Computed values

With GFN1-xTB (tight binding), we obtain for Mo₂SSe₃ [P3m1] (remark: doubtful: it relaxed to a cell whose proportions differ from the given one's by over 8%) a volume per atom of 19.6 Å³/atom.
Calculations on LuTa₃O₉ [P2₁/m] with DFT (r2SCAN) yield a smallest first-neighbour distance of lutetium of 2.272 Å and a distance from Lu to its farthest first-shell neighbor of 2.491 Å.
With DFT (PBEsol), we obtain for ScAg₄ [I4/m] a volume per atom of 17.2 Å³/atom. Experimentally, it has a volume of 17.58 Å³/atom (diffraction).
With MACE-MPA-0+D3(BJ) (machine-learned potential), we obtain for InGaO₃ II (+3% strain along [0001], no Poisson relaxation) a strain energy of 8.010 meV/atom and a uniaxial stress (tension positive) of 7.028 GPa.
With hybrid DFT (HSE06), we obtain for a sheet of HfSeTe a calculated band gap of 0.18 eV.
Calculations on Ag₂MnSiO₄ [P-3m1] (+4.5% equibiaxial strain in (0001), other strain components zero) with PBE+D3(BJ) yield an average DOS within approximately ±0.2 eV of the Fermi level of 0.238 states/eV per atom, a degree of spin polarisation around E_F of -62.88 %, a largest atomic spin magnetic moment of 2.665 μB and a ⟨σ_∥⟩ (tension positive) of 13.36 GPa.
With PBE+U, we obtain for SnNiC₂O₆ [R-3] a total magnetic moment per atom of 0.20 μ_B/atom.
With DFT (r2SCAN), we obtain for AgCu₂Sb [F-43m] (external pressure of 4 GPa) an average DOS within approximately ±0.2 eV of the Fermi level of 0.279 states/eV per atom and a Fermi velocity averaged over the Fermi surface of 6.483 10⁵ m/s.